{"compound": "Ni2SiO4(210) surface", "space_group": "Fd-3m, No. 227", "method": "r2SCAN meta-GGA", "remark": "may be polar", "surface energy [J/m²]": 1.8}
{"compound": "In2O3", "space_group": "P-3", "method": "HSE06 hybrid DFT", "theoretical least direct gap [eV]": 2.48, "lab value": "In2O3 (cubic bixbyite, Ia-3): band gap = 2.7 eV (single crystal, photoemission)"}
{"compound": "Ca5Bi2O2", "space_group": "Imma, No. 74", "method": "HSE06 with spin-orbit coupling", "theoretical band gap [eV]": 1.2}
{"compound": "Ba3Ge4", "space_group": "P4_2/mnm, No. 136", "method": "GGA-PBEsol", "shear modulus [GPa]": 23, "Young's modulus [GPa]": 57}